DFT results

Rh2Ga2MnCu3O9 (space group #187) | r²SCAN+U | theoretical direct gap Eg^dir: 1.01 eV
MgSiF6 (space group #201) | HSE06 | theoretical direct gap Eg^dir: 10.29 eV
ZnK4Te3 (space group #11), nonmagnetic calculation | r2SCAN | theoretical direct gap Eg^dir: 2.27 eV
Ni2NdSbO6 (space group #176) | r²SCAN+U+rVV10 (remark: 4f levels left out) | theoretical direct gap Eg^dir: 3.26 eV
Zr2Te3F2 (space group #12) | r²SCAN+rVV10 | theoretical direct gap Eg^dir: 0.26 eV
SnZn2SiN4 (space group #33) | r²SCAN+rVV10 | theoretical direct gap Eg^dir: 1.88 eV
Te2SO7 (space group #31) | HSE06+D3 | theoretical direct gap Eg^dir: 5.04 eV | calculated density: 4.69 g/cm^3 | formation energy with respect to competing phases: -45 meV per atom [experimental value: density = 4.61 g/cm³ (calculated from X-ray cell)]
Ti2BiO6 (space group #2) | r²SCAN+rVV10 | theoretical direct gap Eg^dir: 1.47 eV
YF3 (space group #63) | HSE06 | theoretical direct gap Eg^dir: 10.02 eV
NbZrN3 (space group #161) | HSE06 | theoretical direct gap Eg^dir: 2.42 eV
MoV2O8 (space group #2), nonmagnetic calculation | r²SCAN+rVV10 | theoretical direct gap Eg^dir: 2.03 eV
Mn3Sb2 (space group #132) | r2SCAN | theoretical direct gap Eg^dir: 0.83 eV
Y3ZrO6 (space group R-3) | HSE06 | theoretical direct gap Eg^dir: 1.08 eV
BiTaO4 (space group P-1) | r2SCAN | theoretical direct gap Eg^dir: 3.35 eV [experimental value: band gap = 2.77 eV (powder, UV-visible diffuse reflectance)]
NbPO5 (space group Ima2) | r2SCAN | theoretical direct gap Eg^dir: 2.95 eV
Sc2S5 (space group #5) | r²SCAN+rVV10 | theoretical direct gap Eg^dir: 0.80 eV